First-principles data

| Compound | Space group | System | measured | Theory | Remark | Result |
|---|---|---|---|---|---|---|
| MgIn2GeP4 | I-42m | bands: hse06, direction: fastest, kelvin: 300, field: 100, length: 50 | - | ensemble Monte Carlo (on r²SCAN's valleys corrected by HSE06) | - | mean velocity of electrons over their first 50 nm at 100 kV/cm 1.69 10⁷ cm/s; electron mobility along the field by Monte Carlo 2100 cm²/(V s) |
| Ni2BeZn | P4/mmm | - | - | DFT-r2SCAN | - | energy of formation -0.34 eV per atom |
| NaBi3S4 | C2/m | - | - | r²SCAN+rVV10 | - | spin polarisation of the current, negative for the minority spin 0.00 %; root-mean-square Fermi velocity 6.50 10⁵ m/s; lowest plasma frequency of any direction 2.52 eV; resistivity times mean free path 20.5 10⁻¹⁶ Ω m²; resistivity times mean free path, along the best axis 11.7 10⁻¹⁶ Ω m²; resistivity times mean free path, along the worst axis 43.1 10⁻¹⁶ Ω m² |
| BaPO3F | Pnma | - | - | DFT-r2SCAN | - | volume 15.1 Å³ per atom |
| SnMoO2 | C2/m | - | - | DFT-r2SCAN | - | volume 14.7 Å³ per atom |
| Ni2PdSb | I4/mmm | - | - | DFT-r2SCAN | - | volume 13.8 Å³ per atom |
| Sc3V5N | P4/mmm | - | - | DFT-r2SCAN | - | volume 15.5 Å³ per atom |
| Cs2CaSnCl6 | P4 | - | - | the Bethe-Salpeter equation (on r²SCAN's bands) | - | binding energy of the lowest singlet exciton by the Bethe-Salpeter equation 0.833 eV; height of the first bright exciton above the lowest singlet 0.000 meV; separation of the lowest singlet from the first that isn't dark 0.000 meV; total oscillator strength of the first bright exciton 2.33 per nm³; best-polarised oscillator strength of the first bright exciton 7.0 per nm³; height of the lowest singlet exciton above the lowest triplet 378.2 meV |
| Ba2GaPSe2 | Pnma | - | - | r²SCAN with the gap of HSE06, with independent particles | - | film's extinction coefficient k at 248 nm 1.29; film's refractive index n at 248 nm 2.77 |
| SrPbCu4O4 | P-1 | - | - | r²SCAN+U | - | shear modulus 17 GPa; Young's modulus 47 GPa |
| Sc2Ni2GeTe | I-42d | (213) surface, no spin | - | DFT-r2SCAN | may be polar | surface energy 1.53 J/m² |
| ZrN | P-3m1 | - | ZrN (Fm-3m): volume = 11.99 Å³/atom (diffraction) | r²SCAN+rVV10 | - | volume 12.0 Å³ per atom |
| PtPHSe | Pc | (100) facet | - | DFT-r2SCAN | - | surface energy 0.09 J/m² |
| ZrSnO4 | Pmmm | (110) facet | - | DFT-r2SCAN | - | surface energy 1.38 J/m² |
| tetragonal YPO4 | - | temperature: 300 | thermal conductivity = 12.02 W/(m K) (polycrystal, 98% dense, 293 K, from thermal diffusivity and specific heat) | DFT-r2SCAN | - | lattice thermal conductivity along c at 300 K by the Boltzmann equation in r2SCAN 22.46 W/(m K) |
| TlNbI6 | R3 | (10-14) facet | - | r²SCAN+rVV10 | - | surface energy 0.17 J/m² |
| AgGa2Si2AsP4 | C2 | - | - | DFT-HSE06 | - | lattice thermal conductivity along a at 300 K by the Boltzmann equation in HSE06 12.41 W/(m K); lattice thermal conductivity along b at 300 K by the Boltzmann equation in HSE06 11.86 W/(m K); lattice thermal conductivity along c at 300 K by the Boltzmann equation in HSE06 11.91 W/(m K); free path beyond which half of the heat is carried at 300 K by the Boltzmann equation in HSE06 350.8 nm; mean lattice thermal conductivity with one isotope of each element at 300 K by the Boltzmann equation in HSE06 12.18 W/(m K); share of the heat-carrying phonons' scattering that is by four-phonon collisions at 300 K by the Boltzmann equation in HSE06 5.7 % |
| LiCoB4 | Cmmm | - | - | DFT-r2SCAN | - | volume 8.1 Å³ per atom |
| SrCoRhO4 | Pnma | - | - | DFT-r2SCAN | - | energy of formation -1.68 eV per atom |
| AgInAl4Te8 | C2 | - | - | r²SCAN's bands fitted to HSE06's (with spin-orbit coupling) | - | band gap of the bands used, in HSE06 with spin-orbit coupling 1.06 eV |
| Cu2GaAlTe4 | I-4 | - | - | r²SCAN+rVV10 | - | density 5.64 g/cm³; energy above competing phases 1 meV/atom; cohesive energy 3.47 eV/atom |
| SrCo2Al9 | I41/amd | - | - | phonons alone in r²SCAN, at 300 K | - | mean free path of electrons at 300 K in r2SCAN 4.1 nm |
| Cs4BaSr3As4O12 | P3 | - | - | DFT-r2SCAN | - | electronic permittivity by r2SCAN 3.16 |
| V6O7 | R-3 | - | - | DFT-r2SCAN | - | shear modulus 95 GPa; Young's modulus 242 GPa |